## tetragonal AgPb2 in I4/mcm
r2SCAN results
volume per atom: 26.1 Å3/atom

## KMgAs in P4/nmm
HSE06 results
calculated band-gap energy: 1.94 eV

## cubic Cl2KRb in Fm-3m
r2SCAN+rVV10 results
density: 2.92 g/cm^3
formation energy with respect to competing phases: 23 meV per atom
cohesive energy: 3.36 eV atom⁻¹
measured: K0.5Rb0.5Cl (alloy, rock salt, Fm-3m): density 2.434 g/cm³ (300 K, X-ray density)

## trigonal Al2C2Y in P-3m1
r2SCAN results
formation energy per atom: -0.42 eV atom⁻¹

## monoclinic HfS3 in P2_1/m
r2SCAN+rVV10 results
lowest optical phonon frequency: 73 cm⁻¹
maximum zone-center phonon frequency with LO-TO splitting: 531 cm⁻¹

## fresnoite (Ba2O8Si2Ti)
PBEsol results
volume per atom: 14.5 Å3/atom
measured: volume 16.17 Å³/atom (diffraction)

## hexagonal PdSb2Th3Zr3 in P-62m
r2SCAN results
volume per atom: 26.2 Å3/atom

## trigonal Ca2Cl3NNa2 in P-3m1
r2SCAN results
net spin moment: 0.00 μB per atom

## monoclinic LuNa5O16W4 in C2/m
r2SCAN results
remark: without LO-TO splitting
highest Γ-point phonon frequency: 993 cm⁻¹
measured: LuNa5O16W4 (I41/a): highest zone-centre phonon 935 cm⁻¹ (powder, ATR-FTIR)

## MgSnO3 in R3c
r2SCAN+rVV10 results
formation energy per atom: -2.38 eV atom⁻¹

## tetragonal BNiTa4 in P4/mcc
r2SCAN results
net spin moment: 0.00 μB per atom

## trigonal BiPtTe in P3m1
r2SCAN+rVV10 results
net spin moment: 0.00 μB per atom

## rhombohedral As3P in R3m
PBEsol results
density: 5.43 g/cm^3
DOS at the Fermi level: 0.09 per eV per atom

## monoclinic O2Ti in P2/m
r2SCAN results
remark: without LO-TO splitting
highest Γ-point phonon frequency: 820 cm⁻¹
measured: O2Ti (rutile, P42/mnm): highest zone-centre phonon 826 cm⁻¹ (B2g, highest Raman-active mode)

## rhombohedral Be2P3Zn2 in R-3m
r2SCAN results
density: 3.56 g/cm^3
formation energy with respect to competing phases: 99 meV per atom
cohesive energy: 3.17 eV atom⁻¹
DOS at the Fermi level: 0.22 per eV per atom

## orthorhombic CLaNRu in Pmmm
r2SCAN+rVV10 results
net spin moment: 0.00 μB per atom

## orthorhombic AsRhS in Pca2_1
HSE06 results
calculated direct gap Eg^dir: 2.32 eV

## monoclinic BaBiO6SrTa in Pc
HSE06 results
volume per atom: 15.3 Å3/atom

## tetragonal BrLuO in P4/nmm
r2SCAN results
static relative permittivity: 14.7

## spinel CdGa2O4 in Fd-3m
a calculation of effective masses (r2SCAN on HSE06's structure, without spin-orbit coupling) results
r2SCAN-calculated average mh*: 1.72 mₑ
electron density-of-states effective mass: 0.24 mₑ
electron effective mass in the lightest direction: 0.24 mₑ
heaviest principal electron mass: 0.24 mₑ
vertical energy gap from the conduction band edge to the next band up: 4.33 eV
hole DOS mass: 12.81 mₑ

## orthorhombic BeF3Li in Fmmm
r2SCAN+rVV10 results
calculated band-gap energy: 8.30 eV

## orthorhombic BiClS in Pnma
r2SCAN with spin-orbit coupling results
energy gap from the r2SCAN meta-GGA with spin-orbit interaction: 1.47 eV
measured: band gap 1.89 eV (SbSI type)

## TaPtTl in F-43m
r2SCAN results
remark: without LO-TO splitting
highest Γ-point phonon frequency: 168 cm⁻¹

## Os2B in P63/mmc
r2SCAN results
net spin moment: 0.00 μB per atom